HSE06 hybrid DFT run on cation-ordered wurtzite Zn₃WN₄ finished: electronic contribution to the dielectric constant = 5.86, index of refraction = 2.42, optical birefringence = 0.088, sub-bandgap reflectance = 0.172, electronic part of the polarisability (α_el) = 14.4 Å³ per formula unit
HSE06 hybrid DFT run on Sm₂Be₂GeO₇ [P-42₁m] finished: electronic contribution to the dielectric constant = 3.46, index of refraction = 1.86, optical birefringence = 0.041, sub-bandgap reflectance = 0.090, electronic part of the polarisability (α_el) = 14.7 Å³ per formula unit
r2SCAN meta-GGA run on TbTaO₄ [C2/c] finished: electronic contribution to the dielectric constant = 4.31, ionic permittivity = 14.4, index of refraction = 2.08, optical birefringence = 0.116, sub-bandgap reflectance = 0.122, electronic part of the polarisability (α_el) = 9.29 Å³ per formula unit
HSE06 hybrid DFT run on Ca₂GaNbO₆ [C2/m] finished: electronic contribution to the dielectric constant = 4.16, index of refraction = 2.04, optical birefringence = 0.018, sub-bandgap reflectance = 0.117, electronic part of the polarisability (α_el) = 14.1 Å³ per formula unit
HSE06 hybrid DFT run on perovskite CaMnO₃ [Pnma] finished: electronic contribution to the dielectric constant = 6.94, index of refraction = 2.63, optical birefringence = 0.026, sub-bandgap reflectance = 0.202, electronic part of the polarisability (α_el) = 8.17 Å³ per formula unit
r2SCAN and r2SCAN+rVV10 run on defect chalcopyrite ZnIn₂Se₄ finished: electronic contribution to the dielectric constant = 6.87, ionic permittivity = 3.29, index of refraction = 2.62, optical birefringence = 0.009, sub-bandgap reflectance = 0.200, electronic part of the polarisability (α_el) = 29.6 Å³ per formula unit [measured: ZnIn2Se4 (I-4): electronic permittivity 6.84 (film, nanostructure, transmittance and reflectance)]
HSE06 hybrid DFT run on ZrS₂ [P6₃mc] finished: electronic contribution to the dielectric constant = 7.17, index of refraction = 2.68, optical birefringence = 0.788, sub-bandgap reflectance = 0.208, electronic part of the polarisability (α_el) = 11.1 Å³ per formula unit [measured: ZrS2 (P-3m1): electronic permittivity 9.23 (in the basal plane, infrared reflectivity), refractive index 3.14 (at 589 nm, middle principal value)]
r2SCAN+U and HSE06 run on CoSnTeO₆ [P-31c] finished: electronic contribution to the dielectric constant = 3.86, ionic permittivity = 6.57, index of refraction = 1.96, optical birefringence = 0.150, sub-bandgap reflectance = 0.106, electronic part of the polarisability (α_el) = 12.2 Å³ per formula unit
r2SCAN and r2SCAN+rVV10 run on Bi3Te4O10Cl5 [C2/m] (remark: has imaginary modes) finished: electronic contribution to the dielectric constant = 5.08, index of refraction = 2.25, optical birefringence = 0.215, sub-bandgap reflectance = 0.149, electronic part of the polarisability (α_el) = 55.8 Å³ per formula unit, highest LO frequency of the IR-active modes = 867 cm⁻¹
r2SCAN and r2SCAN+rVV10 run on SrBi₂O₄ [R-3m] finished: electronic contribution to the dielectric constant = 4.51, ionic permittivity = 5.90, index of refraction = 2.12, optical birefringence = 0.227, sub-bandgap reflectance = 0.129, electronic part of the polarisability (α_el) = 17.2 Å³ per formula unit
HSE06 hybrid DFT run on MgRhF₆ [R-3] finished: electronic contribution to the dielectric constant = 2.54, index of refraction = 1.59, optical birefringence = 0.016, sub-bandgap reflectance = 0.052, electronic part of the polarisability (α_el) = 7.91 Å³ per formula unit
r2SCAN meta-GGA run on Rb₃TiF₇ [P4/mbm] finished: electronic contribution to the dielectric constant = 2.19, ionic permittivity = 7.60, index of refraction = 1.48, optical birefringence = 0.015, sub-bandgap reflectance = 0.037, electronic part of the polarisability (α_el) = 13.2 Å³ per formula unit
HSE06 hybrid DFT run on Na₂SrV₄O₁₂ [P4/nbm] finished: electronic contribution to the dielectric constant = 3.14, index of refraction = 1.77, optical birefringence = 0.131, sub-bandgap reflectance = 0.078, electronic part of the polarisability (α_el) = 27.6 Å³ per formula unit
HSE06 hybrid DFT run on Bi₂Pd₂O₇ [Fd-3m] finished: electronic contribution to the dielectric constant = 8.83, index of refraction = 2.97, optical birefringence = 0.000, sub-bandgap reflectance = 0.246, electronic part of the polarisability (α_el) = 24.2 Å³ per formula unit
r2SCAN meta-GGA run on Sr₃SF₃ [R-3] finished: electronic contribution to the dielectric constant = 4.19, ionic permittivity = 5.53, index of refraction = 2.05, optical birefringence = 0.031, sub-bandgap reflectance = 0.118, electronic part of the polarisability (α_el) = 19.0 Å³ per formula unit
HSE06 hybrid DFT run on Gd₂SiO₅ [P2₁/c] finished: electronic contribution to the dielectric constant = 3.47, index of refraction = 1.86, optical birefringence = 0.041, sub-bandgap reflectance = 0.091, electronic part of the polarisability (α_el) = 11.2 Å³ per formula unit [measured: refractive index 1.8 (single crystal, at 430 nm)]
r2SCAN meta-GGA run on cubic K₂Sn₂O₃ finished: electronic contribution to the dielectric constant = 4.58, ionic permittivity = 4.27, index of refraction = 2.14, optical birefringence = 0.000, sub-bandgap reflectance = 0.132, electronic part of the polarisability (α_el) = 19.0 Å³ per formula unit
HSE06 hybrid DFT run on In₂Se₅ [C2/m] finished: electronic contribution to the dielectric constant = 9.16, index of refraction = 3.03, optical birefringence = 1.113, sub-bandgap reflectance = 0.253, electronic part of the polarisability (α_el) = 33.3 Å³ per formula unit
r2SCAN meta-GGA run on Ca₂ZnSi₂O₇ [P-42₁m] finished: electronic contribution to the dielectric constant = 2.88, ionic permittivity = 7.93, index of refraction = 1.70, optical birefringence = 0.010, sub-bandgap reflectance = 0.067, electronic part of the polarisability (α_el) = 14.0 Å³ per formula unit [measured: refractive index 1.669 (hardystonite, at 589 nm, in the basal plane)]
HSE06 hybrid DFT run on CaCrF5 [P21/c] finished: electronic contribution to the dielectric constant = 2.18, index of refraction = 1.48, optical birefringence = 0.014, sub-bandgap reflectance = 0.037, electronic part of the polarisability (α_el) = 6.53 Å³ per formula unit
HSE06 hybrid DFT run on δ-ZnAu₂(CN)₄ finished: electronic contribution to the dielectric constant = 3.07, index of refraction = 1.75, optical birefringence = 0.080, sub-bandgap reflectance = 0.075, electronic part of the polarisability (α_el) = 20.2 Å³ per formula unit
r2SCAN meta-GGA run on BaSr2GaO4F [I4/mcm] finished: electronic contribution to the dielectric constant = 3.44, ionic permittivity = 10.8, index of refraction = 1.85, optical birefringence = 0.001, sub-bandgap reflectance = 0.089, electronic part of the polarisability (α_el) = 14.6 Å³ per formula unit
HSE06 hybrid DFT run on K₃CrF₆ [Fm-3m] finished: electronic contribution to the dielectric constant = 1.99, index of refraction = 1.41, optical birefringence = 0.000, sub-bandgap reflectance = 0.029, electronic part of the polarisability (α_el) = 9.84 Å³ per formula unit
HSE06 hybrid DFT run on SrLaMo₂O₈ [I-4] finished: electronic contribution to the dielectric constant = 4.03, index of refraction = 2.01, optical birefringence = 0.034, sub-bandgap reflectance = 0.112, electronic part of the polarisability (α_el) = 20.7 Å³ per formula unit